| Compound | Space group | System | measured | Theory | Remark | Result |
|---|---|---|---|---|---|---|
| TaNb2Mo2Si10 | Fmmm | (010) slab, 8.0 Å film | - | r2SCAN+D3(BJ) | - | E_vac − EF 4.34 eV |
| H2FePO5 | C2/c | N substituting for O (next to 2 H), 5% N | - | PBEsol+DMFT | not the ground state | maximum long-time d-shell magnetic moment in the paramagnetic phase 4.723 Bohr magnetons; max. d-shell μ_inst 4.748 Bohr magnetons |
| V12NiSi3 | Pmmm | neutral Si vacancy (Vac_Si) (site 2 of 2), 32-atom cell, from the pure elements | - | r2SCAN meta-GGA | - | defect formation energy 4.82 eV |
| Au2Pd3Sn2 | C2/m | (001) slab, 13.1 Å film | - | r2SCAN meta-GGA | - | surface formation energy 0.85 J/m2 |
| PdZn5 | Amm2 | (110) slab, 5.8 Å film | - | HSE06 hybrid DFT | doubtful: it includes the strain energy of another functional's geometry | surface formation energy 1.12 J/m2 |
| CoPt2Cu4 | Immm | (100) slab, 6.7 Å film | - | r2SCAN meta-GGA | - | surface formation energy 1.94 J/m2 |
| Nb5Si3 | P63/mcm | Mn substituting for Nb (8-fold site), 1 in 20 | - | PET-OMat-S (machine-learned potential) | - | substitution energy 0.36 eV |
| Nb2VW | Fm-3m | - | - | PET-OMat-S (machine-learned potential) | - | frequency of the lowest Γ-point optical mode (negative values denote imaginary frequencies) 157.8 cm^-1 |
| LaRhP | I41md | (110) slab, 7.2 Å film | - | MS-PBEl | doubtful: it includes the strain energy of another functional's geometry | surface formation energy 1.06 J/m2 |
| Ga2AsSb | P3m1 | Ga-site Al (Al_Ga) (next to 4 Sb), 1 in 16 | - | DFT (PBEsol) | - | substitution energy 0.07 eV |
| Mg2Cd3SSe4 | Cm | - | - | r2SCAN meta-GGA | - | strong-absorption edge at α = 10 × 10⁴ cm⁻¹ 3.153 eV; reflectivity at 589 nm 19.90 %; index of refraction at 589 nm 2.596; optical extinction coefficient at a wavelength of 589 nm 0.180; index of refraction at 193 nm 2.090; optical extinction coefficient at a wavelength of 193 nm 1.631 |
| Ba2Pd4SbBi3 | C222 | - | - | MS-B86bl | - | density of states within about 0.4 eV of the Fermi energy 0.505 states/eV per atom |
| In6AsSb5 | P1 | Cd substituting for In (site 3 of 6), 1 in 18 | - | DFT (PBEsol) | doubtful | substitution energy 0.44 eV |
| Heusler ScCu2Ga | Fm-3m | - | a = 6.158 Å (diffraction) | r2SCAN meta-GGA | - | cell parameter a 6.132 Å; ρ 6.966 g/cm^3; average nearest-neighbor distance ⟨dNN⟩ 2.655 Å; min. internuclear distance 2.655 Å |
| GdLuTi4Ir4 | Cmmm | - | - | HSE06 hybrid DFT | - | calculated energy band gap 0.00 eV |
| La4N2O | - | (11-20)-oriented film, about 9 Å thick (on the ordered crystal's own axes), with Gd for the outermost La | - | DFT (PBEsol) | - | E_vac − EF 2.65 eV |